PBE gives Sr₂FeVO₆ (P4/mmm, no. 123) (at 4 gigapascals) a magnetization M of 0.30 μ_B/atom.

PBEsol predicts that ruthenium diselenide (Pnnm, no. 58) (remark: doubtful) has an ε(0) of 26.1.

PBEsol predicts that Pb₃F₅Br (Cmc2₁, no. 36) (at 4.5 gigapascals) has a calculated energy gap of 3.42 eV.

PBEsol gives MgGaAlO₄ (Imma, no. 74) (+3% biaxial (001) strain at constant perpendicular cell length) an electron effective mass m* of 0.31 m_e.

GFN1-xTB (tight binding) predicts that GeC₅Si₂ (Cm, no. 8) (under uniaxial strain of -2% in the [100] direction) has a mean atomic volume of 9.8 Å³ per atom.

MACE-MPA-0 (machine-learned potential) gives CsPbClI₂ (P4/mmm, no. 123) a modulus of rigidity (Hill average) of 7.02 GPa, an E_VRH of 18.56 GPa, an elastic tensor component C11 of 37.98 GPa, an elastic tensor component C12 of 4.28 GPa, an elastic tensor component C13 of 7.19 GPa and an elastic tensor component C33 of 42.88 GPa.

Experiment gives Co (Fm-3m) a volume of 11.13 Å³/atom (291 K, diffraction). MEAM (force field) predicts that cobalt (Fm3̄m, no. 225) has a mean atomic volume of 11.1 Å³ per atom.

PBEsol predicts that ThGa12 (Fm-3m) has a Voigt-Reuss-Hill Poisson ratio ν_VRH of 0.343.

LDA predicts that SiGe3 (P3m1) has a density ρ of 4.766 g cm⁻³, a mean NN distance of 2.395 Å, a lattice parameter a of 3.921 Å, a lattice constant c of 12.88 Å and a mean distance between the silicon site and the 4 closest atoms of 2.393 Å.

PBEsol predicts that Mg₄Te₃S (Cm, no. 8) has an enthalpy of formation of -0.94 eV per atom.

rigid-ion Morse (force field) predicts that Mg4SnSiO8 (F-43m) has a modulus of rigidity (Hill average) of 57.57 GPa, an E_VRH of 153.1 GPa, an elastic tensor component C11 of 202.7 GPa, an elastic tensor component C12 of 122.7 GPa, an elastic tensor component C44 of 73.46 GPa and a Voigt-Reuss-Hill Poisson ratio ν_VRH of 0.329.

MACE-MPA-0 (machine-learned potential) gives FeNiB (Fmmm, no. 69) ((010) biaxial strain, ε = -3%) a strain energy E_s of 23.11 meV per atom and a mean in-plane stress (negative in compression) of -14.38 GPa.

PBE gives PtNiSi₂ (Pmc2₁, no. 26) (under uniaxial strain of -3% in the [001] direction) a longest center-to-vertex distance in the Ni coordination polyhedron of 2.850 Å and an average transverse strain of 0.976 %.

PBEsol gives ZrTa₃Si₄ (Pmmm, no. 47) (with the lattice vectors of NbTa₃Si₄) a density of states within about 0.2 eV of the Fermi energy of 0.377 states/eV per atom.

r2SCAN+D3(BJ) predicts that TiMoSe₂Te₂ (P3m1, no. 156) (with the lattice vectors of WMoSe₂Te₂) has a mean NN distance of 2.590 Å and a mean distance between the titanium site and the 6 closest atoms of 2.631 Å.

r2SCAN0 gives HfSn₃S₃Se₅ (Pm, no. 6) (remark: doubtful: the step to a band edge, which was taken from another method's bands, may not hold here) a calculated energy gap of 1.10 eV.

r2SCAN gives GeSi₇ (Pm, no. 6) ([001] axis strained by +2.4%, remaining dimensions unchanged) a strain energy E_s of 6.886 meV per atom and a uniaxial stress (tension positive) of 4.477 GPa.

LDA gives a 2D sheet of In₂SeS (uniaxial strain of +1% in the sheet plane, transverse to the shortest primitive vector) an electron affinity (EA) of 4.73 eV.

GFN1-xTB (tight binding) gives Ti₄C₃N (R3̄m, no. 166) ((0001) biaxial strain, ε = -1%) a strain energy E_s of 2.813 meV per atom and a mean in-plane stress (negative in compression) of -4.942 GPa.

In experiments on unstrained Cu5Zn8 (I-43m), the volume is 13.46 Å³/atom (diffraction). PBE gives Cu5Zn8 (I-43m) (+1% biaxial strain in the (001) plane) a mean atomic volume of 13.7 Å³ per atom.

AM05 predicts that a 2D sheet of lead(II) oxide (biaxially strained in plane by +1%) has a strain energy E_s of 1.303 meV per atom and an average in-plane stress (tensile positive) of 0.492 N/m.

PET-OMat-S (machine-learned potential) gives Ga₄TeSe₂S (Cm, no. 8) an enthalpy of formation of -0.39 eV per atom.

PBE predicts that GaAl₃B₂P₆ (Cm, no. 8) ((100) biaxial strain, ε = -1.5%) has a longest center-to-vertex distance in the P coordination polyhedron of 2.389 Å and a strain perpendicular to the (100) plane of 0.925 %.

MACE-MPA-0+D3(BJ) (machine-learned potential) predicts that NaLiY₂S₄ (P1̄, no. 2) (C2/m-ordered) has a mean atomic volume of 20.7 Å³ per atom.